Calculations on Au₃Pt [C2/m, no. 12] with r2SCAN meta-GGA (remark: doubtful) yield a lattice constant c of 4.927 Å.

Calculations on CeSnO4 [P4/nmm] (2 + 2 superlattice) with LAK yield a volume of 12 Å³ per atom.

With DFT (PBEsol), we obtain for stannite Cu₂SiTe₄Zn (remark: without LO-TO splitting) a highest zone-center phonon frequency of 346 cm⁻¹.

Calculations on F₆FeLi [R3̄, no. 148] (+1.8% shear strain between [0001] and [11-20]) with PBEsol0 yield a calculated band gap of 4.9 eV.

Calculations on BGa₂InSb₄ [Pm, no. 6] with r2SCAN meta-GGA (remark: without LO-TO splitting) yield a highest zone-center phonon frequency of 484 cm⁻¹.

With HSE06 hybrid DFT, we obtain for Na₂PdS₂ [Cmc2₁, no. 36] a volume of 20 Å³ per atom.

With r2SCAN meta-GGA, we obtain for AlB₂GaP₄ [Pm, no. 6] a hole mass (harmonic mean over directions) of 0.299 m_e.

Calculations on F₆IrK [R3̄m, no. 166] with DFT-LDA yield a calculated band gap of 0.0 eV.

Calculations on H₂Lu₂SeTe [P6̄m2, no. 187] (1 + 1 superlattice) with DFT-LDA yield a mean electron effective mass of 0.22 electron masses.

With DFT (PBEsol), we obtain for BaINSr [P3̄m1, no. 164] a calculated smallest direct gap of 1.004 eV.

With MACE-MPA-0+D3(BJ) (machine-learned potential), we obtain for LuO₄S₃Sc₃ [Amm2, no. 38] a formation energy of -3.0 eV per atom.

With HSE06 hybrid DFT, we obtain for M'-O₄TaY (+4.5% shear strain between [010] and [100]) a lowest optical phonon at the zone centre (negative if imaginary) of 113.4 cm⁻¹.

Calculations on Ag₂O₃ [Fdd2, no. 43] (-3% biaxial strain in the (100) plane) with r²SCAN0 yield a calculated smallest direct gap of 3.101 eV, an energy relative to the unstrained cell of 14.88 meV/atom and a mean in-plane stress, positive in tension of -6.695 GPa.

With PET-MAD-S 1.6 (machine-learned potential), we obtain for RbKTl2BrCl3 [Pm] a bulk modulus of 18 GPa.

With DFT (PBEsol), we obtain for Al₅Rh₃ [P4mm, no. 99] a lowest optical phonon at the zone centre (negative if imaginary) of 63.12 cm⁻¹, a resistivity from phonons at 300 K (in the basal plane) of 10.38 μΩ cm, a resistivity from phonons at 300 K (along c) of 26.50 μΩ cm, an electron-phonon coupling constant λ of 0.348 and an electrons' mean free path at 300 K of 9.129 nm.

Calculations on LaMgNO [Pmc2₁, no. 26] with SCAN yield a calculated band gap of 1.3 eV.

With DFT-LDA, we obtain for LiZnPtSn [F-43m] a volume of 15 Å³ per atom.

Calculations on AlAs₃Ga₂InSb [Amm2, no. 38] with r2SCAN meta-GGA yield a formation energy of -0.4 eV per atom.

With r2SCAN meta-GGA, we obtain for CaMg2Cd2 [I4/mmm] (on the lattice of CaMg2Zn2) (remark: without LO-TO splitting) a highest zone-center phonon frequency of 297 cm⁻¹.

With r2SCAN meta-GGA, we obtain for Sb₂Ta [P1̄, no. 2] a calculated band gap of 0.0 eV. As measured, Sb2Ta (C2/m) has a band gap of 0 eV (a metal, no gap).

Calculations on Al₄AsIn₂N₅ [Cm, no. 8] with PET-OMat-S (machine-learned potential) yield a transverse speed of sound in a polycrystal of 3.633 km/s and an elastic Debye temperature of 501.7 K.

With r2SCAN meta-GGA, we obtain for CoRh₅ [P4/mmm, no. 123] (at 6 GPa) (remark: doubtful) a net magnetic moment of 0.0 μB per atom.

Calculations on H₆IrPbRb [P3m1, no. 156] with DFT (PBEsol) yield a hole mass (harmonic mean over directions) of 1.482 m_e, a shear modulus (Hill average) of 9.94 GPa, a Young's modulus (Hill average) of 25.43 GPa, an elastic constant C11 of 52.27 GPa and an elastic constant C12 of 20.42 GPa.

Calculations on Co₅Mn [P6̄2m, no. 189] with HSE06 hybrid DFT (remark: doubtful: it relaxed to a cell whose proportions differ from the given one's by over 8%) yield a net magnetic moment of 2.3 μB per atom.

Calculations on Mg₃OSSe [Cc, no. 9] with HSE06 hybrid DFT yield a mean distance from S to its 4 nearest neighbours of 2.434 Å and a mean distance from O to its 4 nearest neighbours of 2.056 Å.

With AK13, we obtain for AlAs₃Ga₃P [R3m, no. 160] (+2.4% biaxial strain in the (11-20) plane) a calculated band gap of 1.4 eV.

With r²SCAN+D3(BJ), we obtain for AuC₄N₃ [Ima2, no. 46] a highest zone-centre vibration of the computed cell of 2332 cm⁻¹.

Calculations on HfN₂OZr [I4mm, no. 107] (at 6 GPa) with DFT (PBEsol) (remark: doubtful) yield a mean lattice thermal conductivity at 300 K of 12.53 W/(m K), a lattice thermal conductivity across the c axis at 300 K of 15.87 W/(m K) and a mean lattice thermal conductivity at 300 K with a single isotope of each element of 12.58 W/(m K).

With r2SCAN meta-GGA, we obtain for Rb4TeSeS4 [Cm] a volume of 32 Å³ per atom.

With r2SCAN meta-GGA, we obtain for BaPt4Ga [F-43m] a density of 14.13 g/cm³, a mean distance to the nearest neighbour of 2.880 Å, a lattice constant a of 7.743 Å and a mean distance from the Ga site to its 16 nearest neighbours of 3.244 Å.

With HSE06 hybrid DFT, we obtain for ordered InSb₀.₇₅As₀.₂₅ [Pm3̄m, no. 221] a volume of 27 Å³ per atom.

Calculations on Hf₃O₂TiZr₂ [Imm2, no. 44] with MACE-MPA-0 (machine-learned potential) yield a formation energy of -1.4 eV per atom.